{"formula": "Pb2ZrTiO6", "sg": "P4mm, #99", "case": "+1% uniaxial strain along [110]", "xc": "GGA-PBE", "lattice constant a [Å]": 5.692, "lattice constant c [Å]": 4.389, "density [g/cm³]": 7.584, "mean distance to the nearest neighbour [Å]": 2.046, "longest distance from Zr to its first shell of neighbours [Å]": 2.114, "mean transverse strain [%]": -0.616}
{"formula": "AgCd", "sg": "Fd-3m, #227", "xc": "GGA-PBEsol", "lattice constant a [Å]": 6.628, "density [g/cm³]": 10.05, "mean distance to the nearest neighbour [Å]": 2.870}
{"formula": "Hf2NbMoN4", "sg": "P3m1", "case": "+0.8% biaxial strain in the (0001) plane", "xc": "GGA-PBE", "lattice constant a [Å]": 3.030, "lattice constant c [Å]": 11.48, "density [g/cm³]": 10.95, "mean distance to the nearest neighbour [Å]": 2.255, "shortest distance from Hf to its first shell of neighbours [Å]": 2.259, "longest distance from Hf to its first shell of neighbours [Å]": 2.284}
{"formula": "Ge8SSe4Te3", "sg": "Pm, #6", "case": "+3% uniaxial strain along [010]", "xc": "rev-vdW-DF2", "lattice constant a [Å]": 8.405, "lattice constant b [Å]": 4.149, "lattice constant c [Å]": 11.57, "density [g/cm³]": 5.399, "mean distance to the nearest neighbour [Å]": 2.612, "shortest distance from Ge to its first shell of neighbours [Å]": 2.409}
{"formula": "perovskite CdSnO3", "xc": "r²SCAN", "lattice constant a [Å]": 5.615, "lattice constant b [Å]": 7.922, "lattice constant c [Å]": 5.491, "density [g/cm³]": 7.591, "mean distance to the nearest neighbour [Å]": 2.106, "experiment": "a = 7.8 Å (perovskite, monoclinic pseudocubic cell, 8 formula units, on the paper's own axes), density 7.615 g/cm³ (perovskite type, X-ray cell volume)"}
{"formula": "WReS2Se2", "sg": "P-6m2, #187", "xc": "PBE+D3(BJ)", "lattice constant a [Å]": 3.150, "lattice constant c [Å]": 12.63, "density [g/cm³]": 9.054, "mean distance to the nearest neighbour [Å]": 2.472, "shortest distance from W to its first shell of neighbours [Å]": 2.409, "longest distance from W to its first shell of neighbours [Å]": 2.409}
{"formula": "ordered In0.5Ga1.5O3", "sg": "Cm, #8", "xc": "GGA-PBE", "lattice constant a [Å]": 12.53, "lattice constant b [Å]": 3.157, "lattice constant c [Å]": 6.136, "density [g/cm³]": 5.936, "mean distance to the nearest neighbour [Å]": 1.929, "β of the conventional cell [°]": 104.6}
{"formula": "Ta2NbPS10", "sg": "Pmm2", "case": "at 1.5 GPa", "xc": "GGA-PBEsol", "remark": "doubtful: the cells may differ in a second way, such as a distortion that only some of them made, so their differences needn't come from the stated change", "lattice constant a [Å]": 4.612, "lattice constant b [Å]": 8.051, "lattice constant c [Å]": 7.862, "density [g/cm³]": 4.587, "mean distance to the nearest neighbour [Å]": 2.255, "shortest distance from Ta to its first shell of neighbours [Å]": 2.315}
{"formula": "PdNi2", "sg": "Immm, #71", "case": "+1.5% uniaxial strain along [001]", "xc": "GGA-PBE", "lattice constant a [Å]": 2.652, "lattice constant b [Å]": 3.528, "lattice constant c [Å]": 8.049, "density [g/cm³]": 9.871, "mean distance to the nearest neighbour [Å]": 2.547, "shortest distance from Pd to its first shell of neighbours [Å]": 2.614}
{"formula": "Sc2In3AlN6", "sg": "Pm, #6", "case": "+1% uniaxial strain along [100]", "xc": "r²SCAN", "lattice constant a [Å]": 5.575, "lattice constant b [Å]": 3.198, "lattice constant c [Å]": 7.833, "density [g/cm³]": 6.484, "mean distance to the nearest neighbour [Å]": 2.221, "shortest distance from N to its first shell of neighbours [Å]": 2.143}
{"formula": "Ru2RhNiAl4", "sg": "R-3m", "case": "-3% uniaxial strain along [0001]", "xc": "GGA-PBE", "lattice constant a [Å]": 4.236, "lattice constant c [Å]": 19.97, "density [g/cm³]": 7.570, "mean distance to the nearest neighbour [Å]": 2.472, "shortest distance from Rh to its first shell of neighbours [Å]": 2.497, "longest distance from Rh to its first shell of neighbours [Å]": 2.590}
{"formula": "Co3Pd2Ni3", "sg": "Pm", "case": "+1% biaxial strain in the (001) plane", "xc": "GGA-PBE", "lattice constant a [Å]": 4.531, "lattice constant b [Å]": 2.628, "lattice constant c [Å]": 8.290, "density [g/cm³]": 9.517, "mean distance to the nearest neighbour [Å]": 2.500, "shortest distance from Ni to its first shell of neighbours [Å]": 2.449}
{"formula": "InBNP", "sg": "P3m1", "case": "at 4 GPa", "xc": "GGA-PBEsol", "lattice constant a [Å]": 3.305, "lattice constant c [Å]": 5.638, "density [g/cm³]": 5.313, "mean distance to the nearest neighbour [Å]": 1.803, "shortest distance from N to its first shell of neighbours [Å]": 1.528, "longest distance from N to its first shell of neighbours [Å]": 1.528}
{"formula": "TiSi2O6", "sg": "C222", "case": "at 4 GPa", "xc": "GGA-PBE", "lattice constant a [Å]": 5.138, "lattice constant b [Å]": 9.357, "lattice constant c [Å]": 5.829, "density [g/cm³]": 2.370, "mean distance to the nearest neighbour [Å]": 1.645, "mean distance from the Ti site to its 4 nearest neighbours [Å]": 1.800}
{"formula": "GdAlO3", "sg": "R-3c, #167", "case": "+1% uniaxial strain along [1-100]", "xc": "GGA-PBE", "remark": "doubtful: the cells may differ in a second way, such as a distortion that only some of them made, so their differences needn't come from the stated change", "lattice constant a [Å]": 5.371, "lattice constant c [Å]": 12.88, "density [g/cm³]": 7.245, "mean distance to the nearest neighbour [Å]": 1.986, "shortest distance from O to its first shell of neighbours [Å]": 1.901, "longest distance from O to its first shell of neighbours [Å]": 1.941, "experiment": "unstrained GdAlO3 (perovskite, Pnma): density 7.44 g/cm³"}
{"formula": "ZrMoS4", "sg": "P-6m2, #187", "case": "+2% biaxial strain in the (0001) plane", "xc": "rev-vdW-DF2", "lattice constant a [Å]": 3.423, "lattice constant c [Å]": 12.14, "density [g/cm³]": 4.253, "mean distance to the nearest neighbour [Å]": 2.513, "shortest distance from Zr to its first shell of neighbours [Å]": 2.550, "longest distance from Zr to its first shell of neighbours [Å]": 2.550}
{"formula": "Mg2AsI", "sg": "R3m, #160", "case": "-1.5% uniaxial strain along [11-20]", "xc": "GGA-PBEsol", "lattice constant a [Å]": 4.431, "lattice constant c [Å]": 22.19, "density [g/cm³]": 3.346, "mean distance to the nearest neighbour [Å]": 2.604, "shortest distance from I to its first shell of neighbours [Å]": 2.934, "longest distance from I to its first shell of neighbours [Å]": 3.309}
{"formula": "MgLaLuO4", "sg": "I4mm, #107", "xc": "r²SCAN", "lattice constant a [Å]": 3.815, "lattice constant c [Å]": 12.07, "density [g/cm³]": 7.602, "mean distance to the nearest neighbour [Å]": 2.054}
{"formula": "Au2CuSn3", "sg": "Cm, #8", "case": "-3% biaxial strain in the (010) plane", "xc": "r²SCAN", "lattice constant a [Å]": 12.72, "lattice constant b [Å]": 4.468, "lattice constant c [Å]": 8.879, "density [g/cm³]": 10.71, "mean distance to the nearest neighbour [Å]": 2.651, "shortest distance from Au to its first shell of neighbours [Å]": 2.557}
{"formula": "InGaAsSb", "sg": "R3m, #160", "case": "-3% biaxial strain in the (0001) plane", "xc": "GGA-PBE", "lattice constant a [Å]": 4.254, "lattice constant c [Å]": 22.07, "density [g/cm³]": 5.490, "mean distance to the nearest neighbour [Å]": 2.622, "shortest distance from As to its first shell of neighbours [Å]": 2.568, "longest distance from As to its first shell of neighbours [Å]": 2.664}
{"formula": "Na2CO3", "sg": "C2/m, #12", "case": "+0.75% biaxial strain in the (001) plane", "xc": "GGA-PBE", "lattice constant a [Å]": 9.026, "lattice constant b [Å]": 5.380, "lattice constant c [Å]": 6.102, "density [g/cm³]": 2.432, "mean distance to the nearest neighbour [Å]": 1.694, "shortest distance from O to its first shell of neighbours [Å]": 1.302, "experiment": "Na2CO3 (C2/m): a = 8.905, b = 5.237, c = 6.045 Å (on the paper's own axes); unstrained Na2CO3 (C2/m): density 2.5 g/cm³ (298 K)"}
{"formula": "CdZnIn4O8", "sg": "F-43m, #216", "xc": "GGA-PBEsol", "lattice constant a [Å]": 9.050, "density [g/cm³]": 6.856, "mean distance to the nearest neighbour [Å]": 2.122, "shortest distance from Zn to its first shell of neighbours [Å]": 2.059, "longest distance from Zn to its first shell of neighbours [Å]": 2.059}
{"formula": "SnSSe", "sg": "P3m1, #156", "case": "-1.2% uniaxial strain along [1-100]", "xc": "PBE+D3(BJ)", "lattice constant a [Å]": 3.723, "lattice constant c [Å]": 17.80, "density [g/cm³]": 5.318, "mean distance to the nearest neighbour [Å]": 2.636, "shortest distance from S to its first shell of neighbours [Å]": 2.588, "longest distance from S to its first shell of neighbours [Å]": 2.612}
{"formula": "MoTiNiAl6", "sg": "P2", "case": "at 7.5 GPa", "xc": "GGA-PBE", "lattice constant a [Å]": 4.742, "lattice constant b [Å]": 6.630, "lattice constant c [Å]": 4.745, "density [g/cm³]": 4.649, "mean distance to the nearest neighbour [Å]": 2.558, "mean distance from the Ni site to its 10 nearest neighbours [Å]": 2.660}
{"formula": "InAlN2", "sg": "Pmc21", "case": "+2.4% biaxial strain in the (001) plane", "xc": "GGA-PBE", "lattice constant a [Å]": 3.401, "lattice constant b [Å]": 5.956, "lattice constant c [Å]": 5.347, "density [g/cm³]": 5.207, "mean distance to the nearest neighbour [Å]": 1.991, "shortest distance from Al to its first shell of neighbours [Å]": 1.904}
{"formula": "LiCoZr2F11", "sg": "C2/m, #12", "xc": "PBE+U", "lattice constant a [Å]": 8.950, "lattice constant b [Å]": 6.659, "lattice constant c [Å]": 7.895, "β of the conventional cell [°]": 117.0}
{"formula": "MgFeV2O6", "sg": "P1, #1", "xc": "PBE+U", "lattice constant a [Å]": 5.068, "lattice constant b [Å]": 5.103, "lattice constant c [Å]": 5.487}
{"formula": "SnS", "case": "2D sheet", "xc": "DFT-LDA", "lattice constant a [Å]": 4.000, "lattice constant b [Å]": 4.030, "mean distance to the nearest neighbour [Å]": 2.540, "height between the outermost atoms [Å]": 2.866}
{"formula": "WMoSe2Te2", "sg": "Pm, #6", "case": "+2% uniaxial strain along [100]", "xc": "rev-vdW-DF2", "lattice constant a [Å]": 6.200, "lattice constant b [Å]": 3.385, "lattice constant c [Å]": 13.49, "density [g/cm³]": 8.133, "mean distance to the nearest neighbour [Å]": 2.647, "shortest distance from Se to its first shell of neighbours [Å]": 2.538}
{"formula": "Cr2SiO4", "sg": "Fddd, #70", "xc": "GGA-PBE", "lattice constant a [Å]": 5.744, "lattice constant b [Å]": 9.974, "lattice constant c [Å]": 11.07, "density [g/cm³]": 4.108, "mean distance to the nearest neighbour [Å]": 1.746, "shortest distance from Si to its first shell of neighbours [Å]": 1.648, "experiment": "a = 5.7, b = 9.585, c = 11.165 Å (diffraction, on the paper's own axes)"}
{"formula": "Ti2Mo5CrN8", "sg": "P3m1, #156", "xc": "GGA-PBE", "lattice constant a [Å]": 2.849, "lattice constant c [Å]": 22.28, "density [g/cm³]": 7.840, "mean distance to the nearest neighbour [Å]": 2.132, "shortest distance from N to its first shell of neighbours [Å]": 2.063, "longest distance from N to its first shell of neighbours [Å]": 2.246}
{"formula": "TaW2Mo2", "sg": "C2/m, #12", "case": "+0.8% biaxial strain in the (001) plane", "xc": "r²SCAN", "lattice constant a [Å]": 13.26, "lattice constant b [Å]": 4.529, "lattice constant c [Å]": 2.750, "density [g/cm³]": 15.05, "mean distance to the nearest neighbour [Å]": 2.745, "shortest distance from Mo to its first shell of neighbours [Å]": 2.744}